First-principles data

When BaV10O15 (Cmce, orthorhombic) is calculated with r2SCAN+U, the computed minimum direct band gap is 0.89 eV.
We ran HSE06 on NiGeTeO6 (P312) and found that its computed minimum direct band gap is 4.63 eV, its mass density is 6.19 g/cm³ and its energy relative to the most stable decomposition products is 14 meV atom⁻¹.
We ran HSE06 on Sr2YSbO6 (P2_1/c, monoclinic) and found that its computed minimum direct band gap is 5.93 eV.
We ran HSE06 on Na2Cu2ThSe4 (C2/m, monoclinic) and found that its computed minimum direct band gap is 1.49 eV.
When SbSe2 (C2/m, monoclinic) is calculated with HSE06, the computed minimum direct band gap is 1.33 eV.
When Sr3Ge2O7 (I4/mmm, tetragonal) is calculated with HSE06, the computed minimum direct band gap is 3.94 eV and the computed band gap with SOC is 3.38 eV.
We ran HSE06 on ZnGaSbTe (Pmn2_1, orthorhombic) and found that its computed minimum direct band gap is 1.49 eV.
When bismuth(III) sulfate (C2/c, monoclinic) is calculated with HSE06, the computed minimum direct band gap is 6.05 eV and the computed band gap with SOC is 4.87 eV.
When Mg2GeSe4 (Pnma, orthorhombic) is calculated with HSE06, the computed minimum direct band gap is 2.52 eV and the computed band gap with SOC is 2.27 eV. In experiments on it, the band gap is 2.02 eV (orthorhombic, single crystal).
When copper(I) phosphate (P-3m1, trigonal) is calculated with r2SCANh, the computed minimum direct band gap is 2.09 eV, the mass density is 5.18 g/cm³ and the energy relative to the most stable decomposition products is 99 meV atom⁻¹.
When ErBiO3 (Ibca, orthorhombic) is calculated with HSE06 (remark: 4f levels left out), the computed minimum direct band gap is 3.25 eV and the computed band gap with SOC is 2.97 eV.
When zinc oxysulfate (C2/c, monoclinic) is calculated with HSE06, the computed minimum direct band gap is 5.74 eV.
We ran HSE06 on CdGa2SnN4 (I-42m, tetragonal) and found that its computed minimum direct band gap is 1.37 eV.
We ran HSE06 on Li2Zr6BCl15 (I4/mmm, tetragonal) and found that its computed minimum direct band gap is 1.90 eV and its computed band gap with SOC is 1.73 eV.
We ran HSE06 on LiLa(CN2)2 (P21/m) and found that its computed minimum direct band gap is 4.39 eV, its computed band gap with SOC is 4.28 eV, its mass density is 3.67 g/cm³ and its energy relative to the most stable decomposition products is 8 meV atom⁻¹.
When barium tritelluride (P-42_1m, tetragonal) is calculated with HSE06, the computed minimum direct band gap is 1.60 eV.
We ran HSE06 on terbium vanadate (I4_1/amd, tetragonal) (remark: 4f levels left out) and found that its computed minimum direct band gap is 4.49 eV.
We ran HSE06 on In4Sb3As (I-42m) and found that its computed minimum direct band gap is 0.30 eV.
When Al2SiTe (I-42d) is calculated with HSE06, the computed minimum direct band gap is 1.59 eV and the computed band gap with SOC is 1.47 eV.
When MgAl2GeN4 (Pmn2_1, orthorhombic) is calculated with HSE06, the computed minimum direct band gap is 4.88 eV and the computed band gap with SOC is 4.87 eV.
We ran HSE06 on Cs2Mg3SnP4 (Ibam, orthorhombic) and found that its computed minimum direct band gap is 2.19 eV.
We ran HSE06 on Mg2P2Se6 (C2/m) and found that its computed minimum direct band gap is 2.91 eV.
We ran HSE06 on CsTlO2 (P63/mmc) and found that its computed minimum direct band gap is 2.29 eV.
When SnSb2Te4 (R-3m) is calculated with HSE06, the computed minimum direct band gap is 0.25 eV.
We ran HSE06 on Dy3GaO6 (Cmc2_1, orthorhombic) (remark: 4f levels left out) and found that its computed minimum direct band gap is 5.50 eV.
We ran HSE06 on Ag8Pt(BC4N4)7(CN)4 (P1) and found that its computed minimum direct band gap is 0.06 eV.
We ran HSE06 on c-boron nitride and found that its computed minimum direct band gap is 10.59 eV. In the lab, BN (hexagonal layered, P63/mmc) shows a smallest direct gap of 6.36 eV (film, 300 K, photocurrent excitation spectroscopy).
We ran HSE06 on bismuth(III) telluride (P2_1/m, monoclinic) and found that its computed minimum direct band gap is 1.27 eV. Experiment gives Bi2Te3 (R-3m) a smallest direct gap of 0.18 eV.
When scheelite-type calcium tungsten oxide is calculated with HSE06, the computed minimum direct band gap is 5.69 eV.
We ran HSE06 on SrGa2As2 (P2/m) and found that its computed minimum direct band gap is 0.87 eV.
We ran HSE06 on Ba3SnO4 (Pmn2_1, orthorhombic) and found that its computed minimum direct band gap is 3.58 eV and its computed band gap with SOC is 2.90 eV.
We ran HSE06 on ErAlGeO5 (Pbam) (remark: 4f levels left out) and found that its computed minimum direct band gap is 5.93 eV and its computed band gap with SOC is 5.92 eV.